Calculated properties

K3P in P63/mmc by GGA-PBE → formation energy from the elements -0.23 eV/atom
GeBi2Te4 in R3m by vdW-DF-cx (remark: doubtful: it includes the strain energy of another functional's geometry) → formation energy from the elements -0.18 eV/atom; vs lab value: GeBi2Te4 (alloy, R-3m): formation enthalpy = -114 kJ/mol (quantitative DTA)